Simulation summary

We ran DFT-r2SCAN on MoLa₂O₆ (C2/m, No. 12) and found that its heat of formation is -3.13 eV/atom.

When PdMnThSi₂ (P4₂/mmc, No. 131) is calculated with DFT-r2SCAN, the average volume per atom is 17.7 Å^3/atom.

When SiO₂N (Fdd2, No. 43) is calculated with GW (G0W0 from r²SCAN), the calculated bandgap is 10.81 eV.

When Mg₂P₂O₇·3H₂O (P1, No. 1) is calculated with DFT-HSE06, the calculated bandgap is 7.36 eV.

When SnCoFeTi (R3̄m, No. 166) (double counting: fixed, kelvin: 600) is calculated with PBEsol+DMFT at 600 K with a fixed double counting, paramagnetic, the paramagnetic DMFT band gap is 0.0 eV, the DMFT quasiparticle mass enhancement m*/m_b is 2.2, the DMFT Sommerfeld coefficient per mole of formula units is 36.6 mJ/(mol K²), the largest long-time local moment (z component, paramagnetic DMFT) is 0.6 Bohr magnetons and the largest unscreened (instantaneous) local moment along one axis within DMFT is 1.80 Bohr magnetons.

We ran r²SCANh on orthorhombic lithium gallium sulfide and found that its magnetization M is 0.00 Bohr magnetons per atom.

When Ca₂BN₂F (R3̄m, No. 166) is calculated with DFT-r2SCAN, the heat of formation is -2.00 eV/atom.

When AlFeSrO₄ (C2/m, No. 12) is calculated with r²SCAN+U+rVV10, the theoretical density is 5.15 g/cm3 and the decomposition energy ΔE_d (compound minus competing phases) is 143 meV/atom.

When EuAg (Pnma) is calculated with DFT-PBE, the heat of formation is -0.34 eV/atom.

When Fe3SbAs2O12 (I41md) is calculated with r²SCAN+U, the theoretical density is 5.68 g/cm3 and the decomposition energy ΔE_d (compound minus competing phases) is 47 meV/atom.

We ran r²SCAN+D4 on 3R-molybdenum(IV) selenide (R3m, No. 160) and found that its average volume per atom is 20.8 Å^3/atom.

We ran DFT-PBE on potassium tetrathioantimonate (I4̄3m, No. 217) and found that its average volume per atom is 30.4 Å^3/atom. Experimentally, K3SbS4 (Cmc21) has a volume of 29.12 Å³/atom (diffraction).

We ran r²SCAN+rVV10 on SrSe₇O₁₅ (Pm, No. 6) and found that its magnetization M is 0.00 Bohr magnetons per atom.

When CaH₂B₂O₅ (I4̄2m, No. 121) is calculated with DFT-r2SCAN, the average volume per atom is 9.3 Å^3/atom.

When TcVCl₆ (P31m, No. 157) is calculated with r²SCAN+rVV10, the maximum local magnetic moment is 1.99 Bohr magnetons, the magnetic polarization J is 0.00 T and the magnetic energy difference ΔE = E_other − E_FM (lowest-energy other order) is -88 meV per magnetic atom.

When Ta₃LaO₉ (P4/mmm, No. 123) is calculated with DFT-r2SCAN, the magnetization M is 0.00 Bohr magnetons per atom.

When NiRbF₄ (P1̄, No. 2) is calculated with DFT-PBE, the average volume per atom is 17.8 Å^3/atom.

When Fe₃Sr₈N₈ (C2/m, No. 12) is calculated with DFT-PBE, the maximum local magnetic moment is 2.37 Bohr magnetons, the magnetic polarization J is 0.00 T, the Fermi-level spin polarization magnitude is 0.0 % and the magnetic energy difference ΔE = E_other − E_FM (lowest-energy other order) is -22 meV per magnetic atom.

We ran DFT-PBE on Al₂Ru₂Nd₂B (I4/mmm, No. 139) (remark: 4f moments left out) and found that its magnetization M is 0.00 Bohr magnetons per atom.

When Ag₂Tl₂GeTe₄ (Fmm2, No. 42) is calculated with r²SCAN+rVV10, the calculated bandgap is 0.30 eV.

We ran DFT-r2SCAN on NaSbSe₂ (C2/c, No. 15) and found that its theoretical density is 4.59 g/cm3, its decomposition energy ΔE_d (compound minus competing phases) is -57 meV/atom and its E_coh per atom is 2.93 eV/atom. Experiment gives NaSbSe2 (β, NaCl type, high-temperature modification, Fm-3m) a density of 4.68 g/cm³ (directly measured, not X-ray density).

We ran DFT-r2SCAN on Lu₂NaOF₅ (P1, No. 1) and found that its average volume per atom is 11.5 Å^3/atom.

We ran DFT-HSE06 on TaLu₂RbO₆ (P2₁/m, No. 11) and found that its calculated bandgap is 4.63 eV.

When VNiF₆ (R3̄, No. 148) is calculated with r²SCAN+U, the calculated bandgap is 1.41 eV.

When Cr₄UC₄ (I4/m, No. 87) is calculated with DFT-r2SCAN, the heat of formation is -0.14 eV/atom.

When RbSb2 (C2/m) is calculated with r²SCAN+rVV10, the heat of formation is -0.40 eV/atom.

When Tl₄Ge₃Br₁₂ (I4/mmm, No. 139) is calculated with HSEsol, the theoretical density is 5.79 g/cm3 and the decomposition energy ΔE_d (compound minus competing phases) is 108 meV/atom.

We ran an optimally tuned hybrid (PBE-based) on MgBeSi2N4 (Pc) and found that its min. direct gap minus E_g (optimally tuned hybrid DFT) is 0.31 eV, its tuned short-range exact-exchange mixing parameter is 29.3 % and its spread of the Wannier function used for tuning is 1.24 Å².

When Te₇SCl₂ (Cm, No. 8) is calculated with r²SCAN+D4, the calculated bandgap is 0.82 eV.

When NpTe₂ (Immm, No. 71) is calculated with DFT-r2SCAN, the average volume per atom is 33.0 Å^3/atom.

We ran DFT-r2SCAN on CuMn₂Nd₂Ge₄ (C222, No. 21) (remark: 4f moments left out) and found that its magnetization M is 0.90 Bohr magnetons per atom.

We ran DFT-r2SCAN on HfMgN₂ (I4₁/amd, No. 141) and found that its theoretical density is 8.59 g/cm3 and its E_coh per atom is 6.09 eV/atom.